Computed values

Q: What does DFT-PBEsol give for a sheet of NiP2SnSe6 in C2 (1 layer)?
A: The net magnetic moment μ is 0.20 Bohr magnetons per atom.

Task: estimate the DFT-PBEsol result for the (010) surface of orthorhombic cadmium manganese zinc telluride (CdMnZnTe3) in Imm2 (8.8 Å film).
Answer: net magnetic moment μ 0.83 Bohr magnetons per atom

Q: What does RPBE give for cubic CsTlAgTiF6 in F-43m?
A: The net magnetic moment μ is 0.10 Bohr magnetons per atom.

Task: estimate the rev-vdW-DF2 result for monoclinic iron nickel chloride (FeNiCl4) in C2/m.
Answer: net magnetic moment μ 1.00 Bohr magnetons per atom

Q: What does DFT-PBE give for FePd in P63/mmc?
A: The net magnetic moment μ is 1.63 Bohr magnetons per atom.
Experimentally, Fe0.5Pd0.5 (alloy, Fm-3m) has a saturation moment per atom of 1.586 μB.

Q: What does DFT-PBEsol give for the (100) surface of rutile vanadium dioxide in P4_2/mnm (13.7 Å film)?
A: The net magnetic moment μ is 0.34 Bohr magnetons per atom.

Q: What does revPBE give for the (111) surface of cubic potassium hexachloromolybdate(IV) in Fm-3m (11.2 Å film)?
A: The net magnetic moment μ is 0.22 Bohr magnetons per atom.

Task: estimate the DFT (LDA) result for trigonal CrGeTe2 in P-3m1.
Answer: net magnetic moment μ 1.00 Bohr magnetons per atom

Task: estimate the DFT-PBEsol result for the (100) surface of orthorhombic CoFe intermetallic in Cmmm (5.6 Å film).
Answer: net magnetic moment μ 2.25 Bohr magnetons per atom

Q: What does DFT-r2SCAN give for a (0001)-oriented film of Fe3Co2 intermetallic (about 8 Å thick ({111} on the underlying cubic axes))?
A: The net magnetic moment μ is 2.46 Bohr magnetons per atom.

Q: What does r2SCAN+rVV10 give for hexagonal Tl2VCS in P-6m2 (remark: doubtful)?
A: The net magnetic moment μ is 0.20 Bohr magnetons per atom.

Task: estimate the RPBE result for the (010) surface of orthorhombic cadmium cobalt fluoride (CdCoF4) in Cmmm (6.9 Å film).
Answer: net magnetic moment μ 0.50 Bohr magnetons per atom

Task: estimate the DFT-PBE result for Mn2SiGe in P21.
Answer: net magnetic moment μ 0.51 Bohr magnetons per atom
In experiments on MnSi0.5Ge0.5 (alloy, B20 cubic chiral, P213), the saturation moment per atom is 0.5 μB (high-field magnetization).

Task: estimate the vdW-DF result for the (111) surface of L12 Fe3Pd in Pm-3m (4.2 Å film).
Answer: net magnetic moment μ 2.15 Bohr magnetons per atom

Q: What does rev-vdW-DF2 give for a nanosheet of rhombohedral GeCrTe3 in R-3 (1 layer)?
A: The net magnetic moment μ is 0.60 Bohr magnetons per atom.

Task: estimate the rVV10 result for a (0001)-oriented film of CoCu2 intermetallic (about 13 Å thick ({111} on the underlying cubic axes)).
Answer: net magnetic moment μ 0.52 Bohr magnetons per atom

Task: estimate the DFT (LDA) result for a nanosheet of orthorhombic NiGaS2Br2 in Pmm2 (2 layers).
Answer: net magnetic moment μ 0.00 Bohr magnetons per atom

Q: What does vdW-DF2 give for a (110) film of NiAg (about 8 Å thick, with Cu for the outermost Ag)?
A: The net magnetic moment μ is 0.24 Bohr magnetons per atom.

Task: estimate the DFT-PBEsol result for the (100) surface of orthorhombic lithium vanadium aluminum oxide (Li2VAlO4) in Pmmn (10.1 Å film).
Answer: net magnetic moment μ 0.25 Bohr magnetons per atom

Task: estimate the DFT-PBE result for the (010) surface of BaCoMnGe2 in Fdd2 (10.6 Å film) (remark: doubtful).
Answer: net magnetic moment μ 0.52 Bohr magnetons per atom

Task: estimate the DFT-PBEsol result for the (001) surface of tetragonal Co2Cu2Al intermetallic in I4/mmm (21.9 Å film).
Answer: net magnetic moment μ 0.30 Bohr magnetons per atom

Q: What does DFT-PBE give for the (010) surface of orthorhombic Co9Cu intermetallic in Amm2 (18.8 Å film)?
A: The net magnetic moment μ is 1.50 Bohr magnetons per atom.

Q: What does DFT-PBE give for CoMg4O5 in Immm?
A: The net magnetic moment μ is 0.30 Bohr magnetons per atom.

Task: estimate the DFT-r2SCAN result for the (110) surface of cubic molybdenum nickel silicide (MoNiSi) in F-43m (4.0 Å film).
Answer: net magnetic moment μ 0.00 Bohr magnetons per atom